DFT results

Formula  Space group  Case  Method  Heat of formation [eV per atom]  measured
Ti2VO4  Imma  -  r2SCAN+U  -2.79  -
Ca₂PtO₄  Pbam  -  r²SCAN  -2.21  -
UCo₂Si₂  I4/mmm  -  r²SCAN  -0.62  -
V₆CoNi  Pm-3  -  r²SCAN  -0.16  -
Ba₃PdCd₃  Imm2  -  r²SCAN  -0.42  -
CdSnBi₂  I-42d  -  r²SCAN  0.04  -
NiCu8  I4/mmm  -  r²SCAN  0.01  -
KCa₂LaF₈  I4/mmm  -  HSE06  -3.95  -
Co2Pt3  I4/mmm  -  r²SCAN  -0.14  -
Mo₂₇C₂₆  P-6m2  no spin  r²SCAN  -0.12  -
layered perovskite La₂Ti₂O₇  P2₁  -  r²SCAN  -3.64  -
Y36TaW5O72  P-1  -  r²SCAN  -3.63  -
Cu3Au-type VPt₃  -  -  r²SCAN  -0.52  VPt3 (I4/mmm): formation enthalpy -110 kJ/mol (direct synthesis calorimetry at 1473 K)
AgTi₂(PO₄)₃  R-3c  -  r²SCAN  -2.58  -
SrCa2CdO4  Cmmm  -  r2SCAN+rVV10  -2.71  -
Sr7Mg16CdO24  Fmm2  -  r²SCAN  -2.81  -
HgIn₄Te₂Se  Cm  -  r2SCAN+rVV10  -0.27  -
Cu₂InBSe₄  I-4  -  r2SCAN+rVV10  -0.34  -
Ba₅SnTa₃₆O₉₆  C2  -  r²SCAN  -3.12  -
ScZr₂Ni₂  C2/m  -  r²SCAN  -0.36  -
Y₂Pt₃Cu  R-3m  -  r²SCAN  -1.02  -
B2 OsSi  -  -  LDA  -0.40  OsSi (P213): formation enthalpy -65.2 kJ/mol, or -0.338 eV/atom (298 K)
La₇Ta₃W₄O₃₀  R3  -  HSE06  -3.04  -
GaVF6  R-3  -  HSEsol  -3.09  -